First-principles data

Q: What does HSEsol give for KCd$_{4}$P$_{3}$ (No. 166) ((0001) plane strained biaxially by +3%, remaining dimensions unchanged)?
A: The calculated smallest direct gap is 0.252 eV.

Q: What does hybrid DFT (HSE06) give for AuBiBr$_{4}$ (No. 65)?
A: The calculated smallest direct gap is 1.413 eV.

Q: What does GFN1-xTB (tight binding) give for ordered Hf$_{0.25}$Ti$_{0.75}$O$_{2}$ (No. 12)?
A: The calculated smallest direct gap is 1.408 eV.

Task: estimate the GLLB-SC result for YScTa$_{2}$O$_{8}$ (No. 3) (under biaxial strain of +1% in the (001) plane).
Answer: calculated smallest direct gap 6.933 eV

Task: estimate the PBE0 result for YScInN$_{3}$ (No. 156).
Answer: calculated smallest direct gap 3.927 eV

As measured, Cd0.5Zn0.5Se (alloy, F-43m) has a band gap of 2.1 eV (experimental value quoted from Adachi's 2009 compilation).
Q: What does HSEsol give for ordered Cd$_{0.5}$Zn$_{0.5}$Se (No. 156)?
A: The calculated smallest direct gap is 1.657 eV.

Experimentally, Hg2GeSe4 (I-4) has an optical gap of 1.17 eV (at an unstated temperature, by diffuse reflectance).
Task: estimate the DFT (LDA) result for Hg2GeSe4 (I-4).
Answer: calculated smallest direct gap 0.279 eV

Task: estimate the HSE06@PBE result for Sn3GeSe4 (Pm) (-1% biaxial strain in the (001) plane).
Answer: calculated smallest direct gap 1.343 eV

Q: What does hybrid DFT (HSE06) give for Ba$_{2}$TiO$_{4}$ (No. 139)?
A: The calculated smallest direct gap is 3.383 eV.

Q: What does RPBE give for ordered BaZr$_{0.5}$Ti$_{0.5}$O$_{3}$ (No. 38) (under biaxial strain of -2% in the (100) plane)?
A: The calculated smallest direct gap is 2.986 eV.

As measured, GaPO4 (P3121) has a band gap of 7.1 eV.
Q: What does HSE06@PBE give for GaPO$_{4}$ (No. 82)?
A: The calculated smallest direct gap is 6.743 eV.

Q: What does rev-vdW-DF2 give for WMoSe3Te (P3m1)?
A: The calculated smallest direct gap is 0.900 eV.

Task: estimate the hybrid DFT (HSE06) result for a 2D slab of MoSSe (ε$_{biax}$ = +2% in plane).
Answer: calculated smallest direct gap 1.793 eV

Task: estimate the HSE06@PBE result for ordered AlSb$_{0.5}$As$_{0.5}$ (No. 160) ((0001) plane strained biaxially by -2.4%, remaining dimensions unchanged).
Answer: calculated smallest direct gap 1.147 eV

Task: estimate the HSE06@PBE result for CaMgCd$_{2}$Cl$_{8}$ (No. 10) (under +2.25% shear between [010] and [100]).
Answer: calculated smallest direct gap 5.128 eV

Task: estimate the B3LYP result for InGa3TeSe3 (P3m1).
Answer: calculated smallest direct gap 0.921 eV